First-principles data

HSE06 run on Tl2RuCl2Br4 (space group C2/m, No. 12) finished: maximum local spin moment = 1.517 μ_B
r2SCAN run on EuSnF7 (space group P21, No. 4) finished: maximum local spin moment = 5.940 μ_B
LDA run on CaMn2NAs (space group Cmcm, No. 63) finished: maximum local spin moment = 2.823 μ_B
r2SCAN run on (100) Na2SrCoO4 surface (space group I-4, No. 82), thickness t = 5.7 Å finished: maximum local spin moment = 1.998 μ_B
HLE17 run on MgZn7SSe7 (space group Cm), neutral Zn vacancy (site 4 of 5), 32-atom cell finished: maximum local spin moment = 0.355 μ_B
r2SCAN run on K2AuCoO4 (space group Pm, No. 6) finished: maximum local spin moment = 1.628 μ_B
LDA run on CsMnTe2 (space group P-1, No. 2) finished: maximum local spin moment = 3.836 μ_B
r2SCAN+rVV10 run on NiTeO4 (space group P21/c) finished: maximum local spin moment = 1.674 μ_B
r2SCAN+rVV10 run on (0001) FeCuO3 surface (space group R-3, No. 148), thickness t = 9.1 Å (remark: not the ground state) finished: maximum local spin moment = 1.974 μ_B
r2SCAN run on wolframite-type MgMoO4 (space group P2/c), Si substituting for Mg, 1 in 4 (remark: doubtful: two programs disagree under PBEsol) finished: maximum local spin moment = 0.508 μ_B
r2SCAN run on Ba2FeNbO6 (barium iron niobate) (space group Fm-3m, No. 225) (remark: not the ground state) finished: maximum local spin moment = 4.081 μ_B
r2SCAN run on LiCoPO4 (space group C2/c) finished: maximum local spin moment = 2.653 μ_B; vs lab value: LiCoPO4 (olivine, Pnma): ordered moment 3.35 μB (for Co)